Computed values

## cubic RuCuAl2 in Fm-3m
HSE06 hybrid DFT results
mean atomic volume: 13 Å³/atom

## monoclinic BaGeS2 in Pm
r2SCAN meta-GGA results
ρ_calc: 4.292 g/cm3
mean NN distance: 2.544 Å
lattice parameter along the a axis: 4.454 Å
b: 4.172 Å
unit-cell edge length c: 5.954 Å
lattice parameter β (conventional cell): 106.6 deg

## Mg3Zn2O5 in R-3m
PET-OMAD-S (machine-learned potential) results
bulk modulus: 174 GPa

## orthorhombic YGaAl3N5 in Imm2
r2SCAN meta-GGA results
ε(0): 10

## rhombohedral platinum trifluoride (PtF3) in R-3c
optPBE-vdW results
DOS near EF (about ±0.4 eV): 0.585 states/eV per atom

## tetragonal Ti5Ru in P4/mmm
r²SCAN+SOC results
computed bandgap: 0.0 eV

## trigonal VMoSi2C4 in P3m1
r2SCAN meta-GGA results
computed bandgap: 0.0 eV

## monoclinic BaSr3Cd2Sb4 in Cm
HSE06 hybrid DFT results
ρ_calc: 5.216 g/cm3
mean NN distance: 3.083 Å
lattice parameter along the a axis: 17.80 Å
b: 4.795 Å
unit-cell edge length c: 8.296 Å
lattice parameter β (conventional cell): 90.45 deg

## BaNbRhAs2 in I-4m2
WC results
DOS near EF (about ±0.2 eV): 0.815 states/eV per atom

## orthorhombic Cu2SnTe3 in Imm2, biaxially strained by +1% in the (010) plane
r2SCAN meta-GGA results
lattice parameter along the a axis: 4.406 Å
b: 12.89 Å
unit-cell edge length c: 6.142 Å
ρ_calc: 5.982 g/cm3
mean NN distance: 2.620 Å
shortest Cu nearest-neighbour distance: 2.584 Å
lab value: Cu2SnTe3 (Imm2): a = 4.274, b = 12.833 Å (powder XRD, on the paper's own axes); unstrained Cu2SnTe3 (phase not stated): density 6.23 g/cm³ (directly measured, not X-ray)

## MgCdO2 in R3m
DFT-LDA results
electron effective mass m*: 0.19 m0

## hexagonal MoRhNi in P6_3/mmc
TASK results
DOS near EF (about ±0.2 eV): 0.907 states/eV per atom
spin polarization ratio near the Fermi energy: 62.14 %
maximum site-projected spin moment: 0.693 μ_B

## H-phase Ti2AlN, +2% axial strain in the [1-100] direction
HSE06 hybrid DFT results
remark: without LO-TO splitting
top zone-centre optical mode: 619 cm^-1

## orthorhombic NiAgAl in Cmcm
r2SCAN meta-GGA results
remark: doubtful: it relaxed to a cell whose proportions differ from the given one's by over 8%
E_form: -0.3 eV/atom

## monoclinic sodium antimony disulfide (NaSbS2) in C2/c
DFT-LDA results
mean atomic volume: 22 Å³/atom
lab value: NaSbS2 (P-1): volume 23.95 Å³/atom (diffraction)

## AlIn3P2AsSb in P1
DFT (PBEsol) results
mean atomic volume: 27 Å³/atom

## trigonal CaIrPtO6 in P312
r2SCAN meta-GGA results
mean atomic volume: 13 Å³/atom

## tetragonal CuAgCoBr4 in I-4
r²SCAN+rVV10 results
maximum site-projected spin moment: 2.493 μ_B

## MnGaSi in I4/mmm, +1% biaxial strain in the (001) plane
SevenNet-0 (machine-learned potential) results
ΔE vs. the undeformed cell: 1.417 meV/atom
mean in-plane normal stress in the tension-positive convention: 1.666 GPa

## tetragonal TaIr2Cu in I4/mmm, biaxially strained by -1.6% in the (001) plane
HSE06 hybrid DFT results
remark: without LO-TO splitting
top zone-centre optical mode: 212 cm^-1

## tetragonal VIr2Zn in P4/mmm, biaxially strained by -1% in the (001) plane
OFR2 results
DOS near EF (about ±0.2 eV): 0.758 states/eV per atom
⟨vF⟩: 4.958 10⁵ m/s
ΔE vs. the undeformed cell: 2.480 meV/atom
mean in-plane normal stress in the tension-positive convention: -2.528 GPa

## cubic Zr2MoAu in Fm-3m, in the Ti2MoAu lattice
r²SCAN-L results
DOS near EF (about ±0.2 eV): 0.682 states/eV per atom
⟨vF⟩: 4.600 10⁵ m/s

## cubic ordered Mg0.75Cd0.25S in P-43m
PET-MAD-S 1.6 (machine-learned potential) results
formation energy referenced to the F-43m phases of MgS and CdS: -1.637 meV/atom

## Sr2IrGe in Amm2
DFT (PBEsol) results
VRH Poisson's ratio: 0.308
speed of sound (longitudinal, polycrystalline): 3.286 km/s
polycrystalline transverse sound velocity: 1.732 km/s
θD from the mean sound velocity: 191.6 K

## orthorhombic LiNi2Ge in Immm
PET-OMat-S (machine-learned potential) results
highest zone-center phonon frequency of the computed cell: 459.0 cm^-1

## hexagonal MgMoN2 in P6_3/mmc
DFT (PBEsol) results
E_form: -1.0 eV/atom

## PtSnSb in Pmn21
HSE06 hybrid DFT results
computed bandgap: 0.0 eV

## rhombohedral potassium niobate
DFT (PBEsol) results
computed bandgap: 2.2 eV

## cubic Sc4Ru3Ir in Im-3m
LDA (VWN) results
DOS near EF (about ±0.4 eV): 0.768 states/eV per atom

## tetragonal MoGaO4 in I4_1md
PET-OMat-S (machine-learned potential) results
bulk modulus: 198 GPa

## tetragonal aluminum niobate (AlNbO4) in I-4m2
DFT (PBEsol) results
remark: doubtful
electron effective mass m*: 0.53 m0

## Ca2LaS3 in P-3m1
PET-OMat-S (machine-learned potential) results
second-order elastic constant C44: 49.62 GPa
VRH Poisson's ratio: 0.238
speed of sound (longitudinal, polycrystalline): 5.615 km/s
polycrystalline transverse sound velocity: 3.294 km/s
θD from the mean sound velocity: 376.9 K